Computed values

| Formula | Space group | System | Functional | Remark | Result | experiment |
|---|---|---|---|---|---|---|
| In$_{2}$NAs | No. 115 | - | r²SCAN | - | a 3.928 Å; lattice constant c 5.537 Å; D$_{calc}$ 6.194 g/cc; average nearest-neighbour interatomic distance 2.334 Å | - |
| Zr$_{4}$CN$_{3}$ | No. 221 | - | PBEsol | - | D$_{calc}$ 7.223 g/cc; average nearest-neighbour interatomic distance 2.292 Å; a 4.584 Å; average distance from C to its 6 nearest neighbors 2.292 Å; average distance from N to its 6 nearest neighbors 2.292 Å | - |
| ZnO | F-43m | - | PET-OMAD-S (machine-learned potential) | - | VRH shear modulus G 38.53 GPa; Young's modulus (Voigt–Reuss–Hill average) 106.1 GPa; total energy per atom referenced to the wurtzite (B4) structure 5.52 meV atom⁻¹; isotropic Poisson ratio (VRH) 0.376; polycrystalline longitudinal sound velocity 5.824 km s⁻¹; speed of sound (shear waves, polycrystal) 2.593 km s⁻¹ | ZnO (P63mc): shear modulus = 45.5 GPa (single crystal, 298 K); ZnO (ZnO structure, P63mc): transverse speed of sound = 2.8 km/s (polycrystal); ZnO (hexagonal, P63mc): Poisson's ratio = 0.358 (293 K, polycrystal average from single-crystal data); ZnO (wurtzite, P63mc): Young's modulus = 126 GPa (single crystal, average computed from measured stiffnesses); ZnO (zincite, P63mc): longitudinal speed of sound = 6.4 km/s |
| rutile GeO$_{2}$ | No. 136 | +0.75% (001) biaxial strain | PBEsol on HSE06 bands with spin–orbit coupling | - | electron mobility (directional average, 300 K) 379.3 cm² V⁻¹ s⁻¹; mean electron mobility in the plane of strain at room temperature 335.4 cm² V⁻¹ s⁻¹; electron mobility μ$_{e}$ normal to the strain plane at room temperature 467.2 cm² V⁻¹ s⁻¹ | - |
| AlTi | No. 164 | 2/2 superlattice | PBEsol | - | ρλ along the c-axis 30.36 10⁻¹⁶ Ω m² | - |
| AlGa$_{2}$Sb$_{3}$ | No. 156 | - | LDA (VWN) | doubtful: the gap is so narrow that the bands may be crossed or inverted | calculated smallest valence-to-conduction band gap at the same k-point 0.108 eV | - |
| ZnTe | - | - | PBEsol | - | C44 32.32 GPa; isotropic Poisson ratio (VRH) 0.294; polycrystalline longitudinal sound velocity 3.801 km s⁻¹; speed of sound (shear waves, polycrystal) 2.054 km s⁻¹; Debye characteristic temperature from elastic data 224.8 K | C44 = 31.2 GPa (300 K), Poisson's ratio = 0.31, longitudinal speed of sound = 3.8 km/s (298 K), Debye temperature = 225 K (from low-temperature elastic constants, on a single crystal) |
| Mg$_{4}$K$_{4}$Sb$_{3}$P | No. 107 | - | PBEsol | doubtful | static dielectric constant ε$_{0}$ 13.0 | - |